Computed values

TM predicts that ZnY3N [Pm-3m] has a volume of 21 Å³ per atom.
PET-OMat-S (machine-learned potential) gives PtTe2 [P-3m1] (+1% uniaxial strain along [11-20]) a volume of 26 Å³ per atom. Measurements on unstrained PtTe2 (P-3m1) find a volume of 24.43 Å³/atom (diffraction).
rev-vdW-DF2 predicts that SnZrS2Te2 [Cm] has a volume of 29 Å³ per atom.
DFT-r2SCAN gives VAgZn2 [P4/mmm] a volume of 14 Å³ per atom.
DFT-HSE06 predicts that VNiSb [F-43m] (under 2.5 GPa pressure) has a volume of 17 Å³ per atom.
r²SCAN+SOC predicts that CaIrAl3 [I4mm] has a volume of 19 Å³ per atom.
DFT-r2SCAN predicts that TaFeIr2 [I-4m2] (remark: not the ground state) has a volume of 15 Å³ per atom.
DFT-PBEsol gives AlB3As4 [R3m] (at 10 GPa) a volume of 14 Å³ per atom.
DFT-r2SCAN predicts that AgInTe2 (silver indium telluride) [I-42m] has a volume of 35 Å³ per atom. Experimentally, AgInTe2 (I-42d) has a volume of 33.02 Å³/atom (diffraction).
HSEsol gives Al2Ga3P3Se3 [Pm] a volume of 22 Å³ per atom.
PET-OMat-S (machine-learned potential) predicts that Pb6S2Te3Se [Cm] has a volume of 32 Å³ per atom.
DFT-r2SCAN predicts that Ru3NiAl4 [Pmmm] has a volume of 13 Å³ per atom.